Simulation summary

We ran DFT-PBEsol on MnFeAlSb (space group P21) and found that its electronic density of states near the Fermi level (within about 0.2 eV) is 0.827 states/eV per atom, its spin polarisation in the vicinity of the Fermi level is -44.77 % and its maximum local spin moment is 2.612 Bohr magnetons. We ran DFT-PBEsol on Pb₂SSe (space group P3m1) and found that its density is 6.558 g/cm³, its mean nearest-neighbour distance is 2.909 angstrom, its cell parameter a is 5.038 angstrom, its c is 6.053 angstrom and its mean Pb-site bond distance (CN = 4) is 2.921 angstrom. We ran MACE-MPA-0 (machine-learned potential) on Sr₂ZrSnO₆ (space group I4/m) (+1.6% uniaxial strain parallel to [001]) and found that its mean atomic volume is 14.1 Å3/atom. When Nb₃TaCo₁₂ (space group R3̄m) is calculated with DFT (LDA), the density is 10.77 g/cm³, the mean nearest-neighbour distance is 2.514 angstrom, the cell parameter a is 5.030 angstrom, the c is 24.64 angstrom and the mean Nb-site bond distance (CN = 12) is 2.515 angstrom. We ran WC on Fe₃PtNi₂ (space group C2/m) ((001) biaxial strain, ε = +3%) and found that its electronic density of states near the Fermi level (within about 0.2 eV) is 0.659 states/eV per atom, its spin polarisation in the vicinity of the Fermi level is -47.22 % and its maximum local spin moment is 2.792 Bohr magnetons. When Cd2Hg2S2TeSe (space group Pm) (+2.4% uniaxial strain along [001]) is calculated with LAK, the computed bandgap energy is 0.00 eV. Measurements on unstrained SrTiO3 (tausonite, cubic perovskite, Pm-3m) find a density of 5.12 g/cm³. When cubic strontium titanate (space group Pm3̄m) (+2.4% uniaxial strain parallel to [110]) is calculated with DFT-PBEsol, the density is 5.087 g/cm³, the mean nearest-neighbour distance is 2.109 angstrom, the minimum first-shell distance around Sr is 2.739 angstrom, the maximum first-shell bond length around strontium is 2.821 angstrom and the average strain perpendicular to the loading direction is -0.546 %. When Hf₃Ti₃N₄O₆ (space group Cm) ((001) plane strained biaxially by +2.4%, remaining dimensions unchanged) is calculated with DFT-r2SCAN, the mean nearest-neighbour distance is 2.008 angstrom, the minimum first-shell distance around Hf is 2.063 angstrom and the maximum first-shell bond length around hafnium is 2.204 angstrom. We ran PBE+D3(BJ) on VReSTe₃ (space group P3m1) and found that its computed bandgap energy is 0.00 eV. We ran DFT-PBE on Hg₂ZnTe₃ (space group C2) ((100) biaxial strain, ε = +2%) and found that its average in-plane normal stress (+ tensile, − compressive) is 0.270 GPa. We ran DFT-PBEsol on Sc₂PbZrO₆ (space group R32) and found that its ΔHf is -2.91 eV per atom. We ran mBJ on Mg₂HfZrO₆ (space group P4/mmm) and found that its computed Eg^dir is 3.439 eV. When WMo₇N₈ (space group Cm) ((010) biaxial strain, ε = -1.5%) is calculated with DFT-PBE, the mean atomic volume is 10.0 Å3/atom. When InBNP (space group P3m1) is calculated with DFT-PBEsol, the mean atomic volume is 13.7 Å3/atom. As measured, CoAl (Pm-3m) at ambient pressure has a melting point of 1946 K (differential thermal analysis). When beta-cobalt aluminide (pressure: 12 GPa) is calculated with DFT-PBEsol, the electronic density of states near the Fermi level (within about 0.2 eV) is 0.358 states/eV per atom, the Fermi velocity averaged over the Fermi surface is 3.175 10⁵ m/s and the m.p. is 2658 K. We ran DFT (LDA) on Pb₂TiVO₆ (space group P4/mmm) (remark: doubtful: it includes the strain energy of another functional's geometry) and found that its ΔHf is -2.43 eV per atom. We ran DFT-PBEsol on KRbFBr (space group Pmmm) and found that its mean atomic volume is 26.5 Å3/atom. We ran DFT-r2SCAN on SnSiO₄ (space group P2) (+2% uniaxial strain parallel to [010]) and found that its maximum first-shell bond length around silicon is 1.644 angstrom and its average strain perpendicular to the loading direction is -0.381 %. When MgZnO₂ (space group P4̄m2) is calculated with DFT-PBE, the elastic constant C33 is 141.4 GPa, the elastic constant C44 is 70.55 GPa, the νH is 0.339, the longitudinal wave velocity of the polycrystalline aggregate is 6.597 km s⁻¹, the transverse wave speed cT in a polycrystalline solid is 3.258 km s⁻¹ and the Debye temperature ΘD from the average sound velocity is 472.4 K. When Rb3NbO8 (space group I-42m) is calculated with MACE-MPA-0 (machine-learned potential), the mean atomic volume is 17.7 Å3/atom. When ZrSSe (space group P3m1) is calculated with PBE+D3(BJ), the bulk modulus B0 is 39 GPa. We ran DFT-PBE on PZT 50/50 (space group P4mm) and found that its computed Eg^dir is 2.906 eV. We ran DFT-PBE on GeSi₃O₈ (space group C2) ((001) biaxial strain, ε = +0.5%) (remark: doubtful) and found that its hole effective mass (harmonic mean over directions) is 2.401 m_0. We ran LAK on In₄N₃Sb (space group P3m1) (pressure: 2 GPa) and found that its computed bandgap energy is 0.00 eV. In the lab, unstrained CoPd (phase not stated) shows an ordered moment of 2 μB (for Co, neutron diffraction). We ran LAK on CoPd (space group R3̄m) (+2% uniaxial strain parallel to [0001]) and found that its electronic density of states near the Fermi level (within about 0.2 eV) is 0.993 states/eV per atom, its Fermi velocity averaged over the Fermi surface is 3.977 10⁵ m/s, its spin polarisation in the vicinity of the Fermi level is -75.89 % and its maximum local spin moment is 2.137 Bohr magnetons. When FeB-type YNi (space group Pnma) is calculated with DFT (LDA), the computed bandgap energy is 0.00 eV. When Mn₂Pt₂GaBi (space group R3m) (spin-paired calculation) is calculated with DFT-PBEsol (remark: doubtful: it includes the strain energy of another functional's geometry), the energy referenced to the solution from a ferromagnetic initial guess is 1418 meV per Mn atom. When siegenite (CoNi₂S₄) ((001) biaxial strain, ε = -2.4%) is calculated with DFT-PBEsol, the electronic density of states near the Fermi level (within about 0.4 eV) is 0.500 states/eV per atom, the E_strained − E_unstrained is 14.53 meV/atom and the average in-plane normal stress (+ tensile, − compressive) is -6.989 GPa. We ran DFT (LDA) on a sheet of Bi2S3 and found that its computed bandgap energy is 0.98 eV. When wurtzite SiGe (space group P63mc) (-2% uniaxial strain along [1-100]) is calculated with GFN1-xTB (tight binding), the E_strained − E_unstrained is 3.220 meV/atom and the uniaxial tensile stress (negative in compression) is -2.218 GPa. As measured, LaGa2 (P6/mmm) has a = 4.32, c = 4.396 Å (AlB2 type). When LaGa2 (space group P6/mmm) is calculated with DFT-PBE, the density is 6.376 g/cm³, the mean nearest-neighbour distance is 2.784 angstrom, the cell parameter a is 4.331 angstrom, the c is 4.462 angstrom and the mean Ga-site bond distance (CN = 3) is 2.501 angstrom. We ran MACE-MPA-0 (machine-learned potential) on Li₂MnV₃O₈ (space group P6₃mc) (remark: without LO-TO splitting) and found that its ω_max(Γ) is 648 cm^-1.